[DFT (PBEsol)] tetragonal CeRu2As2 (space group I4/mmm), +1% biaxial strain in the (001) plane: spin polarization P close to the Fermi level = 51.59 %, highest spin moment of any atom = 0.349 Bohr magnetons, total energy per atom referenced to zero strain = 2.985 meV per atom, ⟨σ_∥⟩ (tension positive) = 2.825 GPa
[DFT (PBEsol)] L12 CoNi3 (space group Pm-3m): spin polarization P close to the Fermi level = -80.90 %, highest spin moment of any atom = 1.662 Bohr magnetons [lab value: CoNi3 (alloy, Fm-3m): ordered moment 1.9 μB (for Co, neutron diffuse scattering)]
[DFT (PBEsol)] tetragonal FeCo3Al2 (space group P4/mmm), -0.5% uniaxial strain along [001] (remark: doubtful): spin polarization P close to the Fermi level = 21.41 %
[DFT (PBEsol)] B1 CrC, -2% biaxial strain in the (001) plane (remark: doubtful): spin polarization P close to the Fermi level = 28.07 %, highest spin moment of any atom = 0.488 Bohr magnetons
[MS-B86bl] rhombohedral Zr4VO3N2 (space group R-3m) (remark: doubtful): spin polarization P close to the Fermi level = -7.64 %
[DFT-LDA] MnIrO4 (space group Pmc21) (remark: doubtful: differences from other cells or methods may come from unequal k-meshes, smearings or other settings): spin polarization P close to the Fermi level = 18.05 %
[DFT (r2SCAN)] rhombohedral V3Si2C2N3 (space group R3m) (remark: doubtful): spin polarization P close to the Fermi level = 46.91 %, highest spin moment of any atom = 1.904 Bohr magnetons
[DFT (r2SCAN)] orthorhombic RuCo2NiIrAl5 (space group Amm2): spin polarization P close to the Fermi level = 38.08 %, highest spin moment of any atom = 0.644 Bohr magnetons